Calculated properties

compound & space group & functional & calculated E$_g$ [eV] & expt. \\
\hline
Bi$_2$CuMnSe$_5$ & Cmc2$_1$ & HSE06 & 0.00 & - \\
BaRhPdSn$_2$ & P4/nmm & r2SCAN & 0.00 & - \\
La$_2$Ni$_2$Te & P$\bar{6}$m2 & r2SCAN+rVV10 & 0.00 & - \\
Ag$_3$Au$_{12}$Al & P4/mmm & r2SCAN & 0.00 & - \\
plumbous oxide & Cmce & HSE06 & 2.55 & PbO (tetragonal alpha-PbO, P4/nmm): band gap 1.9 eV (optical measurement) \\
Ba$_2$YAlSe$_5$ & P$\bar{1}$ & HSE06 & 2.53 & - \\
Ba$_4$AgSb$_3$O$_{12}$ & Im$\bar{3}$m & r2SCAN & 0.42 & - \\
full-Heusler Ba$_2$AuSb & - & HSE06 & 0.96 & - \\
ZnRhF$_6$ & R$\bar{3}$ & HSE06 & 2.20 & - \\
Ag2ScTe3 & C2/m & HSE06 & 0.00 & - \\
C$_{14}$H$_{10}$F$_2$N$_2$O$_2$ & P2$_1$/c & HSE06 & 3.78 & - \\
zinc tungsten oxide & P2$_1$/c & HSE06 & 2.03 & - \\